Computed values

WNbS3Te (P3m1), neutral tungsten-site vacancy, under +0.8% of biaxial strain in the (0001) plane (on the ordered crystal's own axes), 24-atom cell / LDA / density of states within about 0.4 eV of the Fermi level: 0.580 states/eV per atom
β-brass (CuZn) (Pm-3m), Mg substituting for Zn, 1 in 16 / PBEsol / density of states within about 0.4 eV of the Fermi level: 0.256 states/eV per atom
Mn2CsP2 (I4/mmm) / PBE / density of states within about 0.4 eV of the Fermi level: 0.678 states/eV per atom / spin polarisation near the Fermi level: -62.33 % / largest spin moment on one atom: 1.877 μB [experiment: ordered moment 2.94 μB (for Mn, at 3.5 K, by neutron diffraction, on a powder)]
TaNb4N5 (P-6m2) / MS2 / density of states within about 0.4 eV of the Fermi level: 0.091 states/eV per atom
V3Cr (Fm-3m), Ta substituting for V (next to 4 Cr and 4 V), 1 in 24 / PBEsol / density of states within about 0.4 eV of the Fermi level: 1.339 states/eV per atom
NbPt2Si3 (Pmc21), neutral Pt vacancy (10-fold site), 24-atom cell / PBEsol / density of states within about 0.4 eV of the Fermi level: 0.356 states/eV per atom
SnSTe, two-dimensional (2D) nanosheet / PBE (remark: doubtful) / density of states within about 0.4 eV of the Fermi level: 0.363 states/eV per atom
LiLaIn6 (P4/mmm), neutral In vacancy (next to 8 In and 4 La), 32-atom cell / PBE / density of states within about 0.4 eV of the Fermi level: 0.465 states/eV per atom
FeB-type lanthanum monosilicide (Pnma) / PBE+D4 / density of states within about 0.4 eV of the Fermi level: 0.758 states/eV per atom
B1 hafnium mononitride / WC / density of states within about 0.4 eV of the Fermi level: 0.312 states/eV per atom
Mo2Ti2C3 (R3m), neutral carbon-site vacancy (site 2 of 3), 28-atom cell / LDA / density of states within about 0.4 eV of the Fermi level: 0.563 states/eV per atom
Pd3Ru (Imm2) / PBEsol / density of states within about 0.4 eV of the Fermi level: 1.513 states/eV per atom / Drude plasma energy (mean over directions): 4.368 eV / resistivity times mean free path, ρλ (mean over directions): 7.980 10⁻¹⁶ Ω m² / energy of mixing from Ru and Pd in the P63/mmc structure: 141.0 meV/atom